Simulation summary

| Formula | Space group | System | Theory | Atomic volume [Å³/atom] | experiment |
|---|---|---|---|---|---|
| perovskite cadmium titanate | Pnma | - | r2SCAN meta-GGA | 11.1 | CdTiO3 (Pna21): volume = 11.03 Å³/atom (diffraction) |
| Hf4TiMo | Amm2 | at 2 GPa | HSE06 hybrid DFT | 20.2 | - |
| TcPt3O6 | Cmmm | (010)-plane biaxial strain: -1.5% | vdW-DF3-opt1 | 11.2 | - |
| Mg4HgPbSe4Te2 | Cm | - | r2SCAN meta-GGA | 30.7 | - |
| MoCo3B2 | P6/mmm | - | PET-OMat-S (machine-learned potential) | 9.7 | - |
| carbon dioxide | Pnma | under 3 GPa pressure | r2SCAN+D3(BJ) | 11.7 | CO2 (Pa-3) at ambient pressure: volume = 14.82 Å³/atom (150 K, diffraction) |
| HgAsSb | P3m1 | - | r2SCAN meta-GGA | 27.1 | - |
| LiZnSeH | R-3m | - | r2SCAN meta-GGA | 16.1 | - |
| lithium phosphate | P-43m | - | PBEsol+D3(BJ) | 9.6 | Li3PO4 (Pnma): volume = 9.85 Å³/atom (diffraction) |
| AuLi4 | I4/m | - | DFT-LDA | 14.5 | - |
| Cu8Ga | I4/mmm | - | DFT (PBEsol) | 11.8 | - |
| CsLiZrF6 | P312 | (0001)-plane biaxial strain: +1.5% | HSE06 hybrid DFT | 19.3 | - |
| Pb2H6Zn | P2_1/c | - | r2SCAN+rVV10 | 14.5 | - |
| C4Cl3CoO4Pb | R3 | - | HSE06+D3 | 21.4 | - |
| Fe6Co | R-3m | - | MEAM (force field) | 11.7 | - |
| ordered Cd0.5Zn0.5Se0.75Te0.25 | P3m1 | - | DFT (PBEsol) | 26.5 | - |